DFT results

As measured, unstrained CuI (P63mc) has a volume of 28.51 Å³/atom (diffraction). Within GFN1-xTB (tight binding), wurtzite CuI (ε_[0001] = +1.6%, uniaxial) is found to have a cell volume per atom of 29.9 Å^3/atom.
rhombohedral SiSn in R3m, No. 160 (ε_[11-20] = -1.5%, uniaxial) was studied in LAK, where its cell volume per atom equals 28.1 Å^3/atom.
Within PBEsol, orthorhombic CoCuAl2 in Cmme, No. 67 is found to have a cell volume per atom of 12.2 Å^3/atom.
tetragonal PbCaTi2O6 in P4/mmm, No. 123 was studied in PET-OMat-S (machine-learned potential), where its cell volume per atom equals 12.1 Å^3/atom.
Within LAK, rhombohedral YInN2 in R-3m, No. 166 is found to have a cell volume per atom of 14.0 Å^3/atom.
Within revPBE+D3(BJ), orthorhombic SrSbBr in Fmmm, No. 69 is found to have a cell volume per atom of 32.2 Å^3/atom.
Within PBE+D3(BJ), monoclinic TaPtSe4 in P2/m, No. 10 (at a pressure of 2 GPa) is found to have a cell volume per atom of 20.8 Å^3/atom.
Within PET-OMat-S (machine-learned potential), IrCo7 in Fmmm is found to have a cell volume per atom of 11.4 Å^3/atom.